First-principles data

r2SCAN predicts that Ba6SiGeO2 [Imm2, No. 44] (at p = 2 GPa) has a volume of 30 Å³ per atom.

LDA gives Mg4ZnHgO6 [C2/m, No. 12] a volume of 10 Å³ per atom.

r2SCAN gives Mg4SSe2Te [Pmm2, No. 25] a volume of 27 Å³ per atom.

r2SCAN gives Ga3P2Sb [I-4m2, No. 119] (biaxially strained by +1.6% in the (001) plane) a volume of 23 Å³ per atom.

PET-OMAD-S (machine-learned potential) gives TaNbAsP [Pmm2, No. 25] a volume of 16 Å³ per atom.

r2SCAN predicts that KAgGa2S4 [I-42m, No. 121] has a volume of 24 Å³ per atom.

SCAN gives ZrCuAl [P-6m2, No. 187] a volume of 17 Å³ per atom.

r²SCAN+SOC predicts that Nb2Pb [I4/mmm, No. 139] has a volume of 20 Å³ per atom.

HSE06 gives GaAlSb2 [P3m1, No. 156] (uniaxial strain ∥ [0001]: +2%) a volume of 30 Å³ per atom.

MACE-MPA-0 (machine-learned potential) predicts that ScCdNi4 [F-43m, No. 216] (uniaxial strain ∥ [001]: -1%) has a volume of 14 Å³ per atom.

PET-OMAD-S (machine-learned potential) predicts that Sc4AsS3 [I4/mmm, No. 139] has a volume of 18 Å³ per atom.

LAK predicts that IrCu2Zn [I4/mmm] has a volume of 13 Å³ per atom.

Stillinger-Weber (force field) gives Hg3STeSe [P21, No. 4] a volume of 29 Å³ per atom.

r2SCAN predicts that AgBiTe2 [R-3m, No. 166] has a volume of 30 Å³ per atom. Measurements on AgBiTe2 (P-3m1) find a volume of 29.89 Å³/atom (diffraction).

r²SCAN+D3(BJ) gives Hf2TiS6 [R-3, No. 148] a volume of 21 Å³ per atom.

r²SCAN+rVV10 gives Cu3InAl2 [P4/mmm] a volume of 14 Å³ per atom.